Calculated properties

At the PET-OMAD-S (machine-learned potential) level, ordered In0.5Al0.5Se [Cc] (remark: without LO-TO splitting) shows a highest zone-center phonon frequency of 362 cm⁻¹. At the DFT (LDA) level, CuIrTa [Cmcm] shows a formation energy of -0.37 eV per atom. According to DFT-PBEsol, BiGa2SbS4 [P2] has a bulk modulus of 74 GPa. According to DFT-HSE06, CuAgIn4 [P4/mmm] (on the lattice of AuAgIn4) (remark: without LO-TO splitting) has a highest zone-center phonon frequency of 139 cm⁻¹. At the rSCAN level, RhWTi2 [P4/mmm] shows a density of states within about 0.2 eV of the Fermi level of 0.607 states/eV per atom and a mean Fermi velocity of 3.960 10⁵ m/s. At the MS-B86bl level, Sn3N4 [Pnma] (remark: doubtful: it includes the strain energy of another functional's geometry) shows a formation energy of 0.50 eV per atom. At the DFT-PBEsol level, InSb [P42/mnm] shows a volume of 36.7 Å³ per atom. When InSb (F-43m) is measured, the volume is 33.98 Å³/atom (diffraction). At the DFT (LDA) level, ordered Cd0.75Zn0.25S [P-43m] shows a birefringence (extraordinary less ordinary index) of 0.000. At the DFT-HSE06 level, CuTaTiC [R3m] (using the TiTaAuC cell parameters) shows a density of states within about 0.2 eV of the Fermi level of 0.280 states/eV per atom and a mean Fermi velocity of 3.822 10⁵ m/s. According to PET-OMat-S (machine-learned potential), Ti2Ru4RhAl3 [P4mm] has an elastic constant C44 of 88.50 GPa, a Poisson's ratio (Hill average) of 0.283, a longitudinal speed of sound in a polycrystal of 6.380 km/s, a transverse speed of sound in a polycrystal of 3.507 km/s and an elastic Debye temperature of 482.6 K. According to vdW-DF2, TaGaO4 [Cmmm] (uniaxial strain ∥ [010]: +3%) has a computed smallest direct gap of 1.917 eV. At the DFT-r2SCAN level, B5P3AsSb [R3m] shows a formation energy of -0.14 eV per atom.